Simulation summary

formula, space group, system, method, remark, result, lab value
(110) lithium aluminum ditelluride surface, I-42d, thickness t = 11.2 Å, LAK, doubtful: it includes the strain energy of another functional's geometry, surface energy 0.4 J/m2, -
L12 FeNi₃, -, -, r²SCAN+rVV10, -, density of states within about 0.4 eV of the Fermi level 0.606 states/eV per atom; spin polarisation near the Fermi level -56.67 %; largest spin moment on one atom 3.187 μB, "ordered moment 2.97 μB (for Fe, neutron diffraction)"
BiY₂O₂, I4/mmm, "Re(Y), 1 of 10 replaced", LDA, -, density of states within about 0.4 eV of the Fermi level 0.279 states/eV per atom; spin polarisation near the Fermi level -9.55 %; net spin moment of the cell 0.804 μB; largest spin moment on one atom 0.606 μB, -
AlCu₂Ta, P4/mmm, "neutral V(Al), 32-atom supercell, referenced to the pure elements", SOGGA11, doubtful: it includes the strain energy of another functional's geometry, formation energy 1.0 eV, -
CuFeO, P4/nmm, -, HSE06, not the ground state; doubtful: it includes the strain energy of another functional's geometry, formation energy -0.7 eV/atom, -
(100) IrCoLaGe₂ surface, I-4m2, thickness t = 4.1 Å, r2SCAN, -, surface energy 1.4 J/m2, -
ordered Sr₀.₅Ca₀.₅Y₂O₄, F-43m, -, PBEsol, -, longitudinal speed of sound in a polycrystal 6.242 km/s; transverse speed of sound in a polycrystal 3.112 km/s; elastic Debye temperature 413.3 K, -
Ti3Sb, Pm-3m, -, HSE06, -, density of states within about 0.2 eV of the Fermi level 0.758 states/eV per atom; mean Fermi velocity 4.236 10⁵ m/s, -
In₅N₂As₃, Cm, "C(N), 1 of 6 replaced", PBEsol, -, density of states within about 0.4 eV of the Fermi level 0.154 states/eV per atom, -
CoIn2Cu2, Fmmm, -, HSE06, -, computed band gap 0.0 eV, -
famatinite-type In₀.₇₅Ga₀.₂₅As, -, "neutral V(Ga), supercell of 32 atoms", vdW-DF, -, computed gap between filled and empty levels 0.000 eV, -
Al₇Ti, Fm-3m, "neutral V(Ti), supercell size: 32 atoms, chemical potential limit: Ti-rich", r²SCAN+rVV10, doubtful: it includes the strain energy of another functional's geometry, formation energy 1.4 eV, -
Ga₃CuHf₃, C2/m, "Ta(Hf) (9-fold site), 1 of 18 replaced", HSE06, -, density of states within about 0.4 eV of the Fermi level 0.428 states/eV per atom, -
kawazulite (Bi₂Te₂Se), -, "Sc(Bi), 1 of 14 replaced", r2SCAN, -, computed widest gap near the Fermi level 0.860 eV; computed gap between filled and empty levels 0.860 eV, undoped Bi2Te2Se (R-3m): band gap 0.3 eV
GaAg₂PdF₆, P-1, "neutral Heᵢ, supercell of 30 atoms", r2SCAN, "doubtful: the average over energy may be far from the value at the Fermi level itself, and can even change the other way", density of states within about 0.4 eV of the Fermi level 0.263 states/eV per atom, -
ordered Mg₀.₁₂₅Cd₀.₃₇₅Zn₀.₅O, Pm, "N(O) (site 8 of 8), 1 of 16 replaced", r2SCAN, -, net spin moment of the cell 1 μB; largest spin moment on one atom 0.607 μB, -
U2Ni2Sn, P4/mbm, "(100) surface, 6.7 Å film", PBEsol, -, mean distance to the nearest neighbour 2.528 Å; distance between the film's outermost nuclei 4.713 Å; shortest distance between two atoms 2.482 Å, -
(11-20) YCaTeSe surface, R3m, thickness t = 6.3 Å, LDA, -, density of states within about 0.2 eV of the Fermi level 0.626 states/eV per atom, -
NbVO4, Pmc21, -, PBEsol+DMFT, -, largest lasting moment of a d shell in the paramagnet 1.933 μB; largest instantaneous moment of a d shell 2.151 μB, -
AlB2-type TaB2, P6/mmm, "(11-20) surface, 9.3 Å film", PBEsol, -, density of states within about 0.2 eV of the Fermi level 0.303 states/eV per atom, -
Mg4Hf4Cu3AgZn4, P-43m, -, optB86b-vdW, doubtful: it includes the strain energy of another functional's geometry, energy of mixing from MgHfCuZn and MgHfAgZn in the F-43m structure 0.892 meV/atom, -
AuSc₃O, I4/mcm, "neutral V(Au), supercell of 30 atoms", OFR2, -, density of states within about 0.4 eV of the Fermi level 0.544 states/eV per atom, -
Mo₃Se₄, R-3, "W(Mo), 1 of 12 replaced", SevenNet-0 (machine-learned potential), -, substitution energy 0.4 eV, -
RhIrY₅O₁₂, C2, -, vdW-DF-C09, -, density of states within about 0.4 eV of the Fermi level 0.399 states/eV per atom; spin polarisation near the Fermi level 0.49 %; largest spin moment on one atom 0.447 μB, -